DFT results

crystal  symmetry  method  remark  calculated band gap [eV]  experiment
monoclinic Sr$_{16}$W$_{7}$SeO$_{40}$  Pm  r2SCANh  -  4.07  -
hexagonal silicon ditelluride (SiTe$_{2}$)  P6$_{3}$mc  r2SCAN+D4  -  0.00  -
CdCuLiSiS4  I-4, No. 82  HSEsol  -  3.21  -
triclinic LiZn$_{6}$Mo$_{16}$TcO$_{56}$  P1  HSE06  -  2.36  -
chalcopyrite CuAlS2  I-42d  HSE06  -  3.15  band gap 3.5 eV (optical absorption and thermoreflectance)
rhombohedral MgGa$_{2}$Te$_{4}$  R$\bar{3}$m  HSE06  -  0.63  -
orthorhombic CsVTeO$_{6}$  Ima2  r2SCAN  -  2.28  -
monoclinic Mg$_{11}$V$_{10}$O$_{21}$  Cm  HSE06  -  2.88  -
monoclinic RaCd$_{18}$Zn$_{17}$Se$_{35}$S  Cm  HSEsol  -  1.76  -
TlGeSbO6  P312  r2SCAN  -  1.15  -
triclinic Lu$_{15}$ScTi$_{7}$GeO$_{40}$  P1  r2SCANh  -  4.46  -
Mg6ZnAlSbTe7  Pmn21  r2SCAN+rVV10  -  1.98  -
trigonal CaSi$_{4}$O$_{9}$  P321  r2SCAN  -  5.48  -
orthorhombic magnesium telluride (MgTe)  Cmcm  HSE06+D3  -  2.94  MgTe (phase not stated): band gap 3.5 eV (approximate)
tetragonal Mo$_{5}$ReSi$_{2}$  P4mm  PBEsol  -  0.00  -
trigonal NaGe$_{10}$MoTe$_{8}$Se$_{4}$  P3m1  HSE06  -  0.69  -
orthorhombic HfNiGe  Pnma  r2SCAN  -  0.00  -
Mg4Si7O18  Cccm  HSE06  -  5.63  -
tetragonal LiNi$_{2}$H$_{3}$  I4/mmm  HSE06  -  0.00  -
Ca5P3  P63/mcm  HSE06  -  0.00  -
cubic Nb$_{3}$Ru  Fm$\bar{3}$m  r2SCAN  -  0.00  -
KAc2O2N  P-3m1  PBE0  -  3.51  -
monoclinic Be$_{2}$B$_{2}$PN$_{5}$  C2  DD-r2SCANH  -  5.81  -
monoclinic YBiW$_{2}$O$_{9}$  C2/c  HSE06  -  5.25  -
Hf2W3Al  P63/mmc  r2SCAN  -  0.00  -
NbSeS  P-3m1  r2SCAN+rVV10  -  0.00  -
half-Heusler TaPtGa  -  HSE06  -  1.65  -
hexagonal Ta$_{2}$NbSnC$_{2}$  P6$_{3}$/mmc  r2SCAN  -  0.00  -
SiB2O5  P212121  HSE06  -  8.85  -
rhombohedral La$_{3}$As$_{5}$O$_{12}$  R3  HSE06  -  4.69  -
rhombohedral TlGaF$_{6}$  R$\bar{3}$  HSE06  -  5.02  -
orthorhombic Pr$_{6}$Dy$_{9}$H$_{4}$O$_{15}$F$_{11}$  Amm2  HSE06  4f levels left out  3.70  -